| compound | symmetry | method | mean atomic volume [Å³/atom] | lab value |
|---|---|---|---|---|
| LiMg<sub>2</sub>AlSe<sub>4</sub> | Pc | r2SCAN | 24.7 | - |
| RbKAl2Ge2 | P4mm | r2SCAN | 26.7 | - |
| Ba<sub>11</sub>Te<sub>9</sub>F<sub>4</sub> | R-3m | r2SCAN+rVV10 | 37.3 | - |
| AuSe | P2/m | r2SCAN+D4 | 26.9 | AuSe (C2/m): volume = 23.11 Å³/atom (diffraction) |
| Li<sub>2</sub>AlON | R3m | r2SCAN | 9.2 | - |
| orthorhombic NaTaO<sub>3</sub> | Pnma | r2SCAN | 11.7 | volume = 12.54 Å³/atom (diffraction) |
| RuOsIrP2 | P3m1 | r2SCAN | 14.0 | - |
| Cs<sub>2</sub>RbBiF<sub>6</sub> | P2<sub>1</sub>/c | r2SCAN | 23.3 | Cs2RbBiF6 (Fm-3m): volume = 22.96 Å³/atom (diffraction) |
| Mo<sub>3</sub>Se<sub>2</sub>Br<sub>2</sub> | P-1 | r2SCAN+rVV10 | 22.6 | - |
| Mg<sub>3</sub>HfB<sub>4</sub> | P-6m2 | PBEsol | 12.7 | - |
| NaBiNi<sub>2</sub>O<sub>6</sub> | P312 | r2SCAN | 13.3 | - |
| Ag<sub>2</sub>ZrCl<sub>6</sub> | R-3 | r2SCAN+rVV10 | 24.0 | - |
| ZrPd2Au | I4/mmm | r2SCAN | 16.7 | - |
| CaMg<sub>2</sub>As<sub>2</sub> | P-3m1 | r2SCAN | 23.3 | volume = 23.26 Å³/atom (diffraction) |
| Ba2Bi2O5 | Pmn21 | r2SCAN+rVV10 | 17.7 | - |
| HoRhIrSi<sub>2</sub> | P4/nmm | PBEsol | 15.9 | - |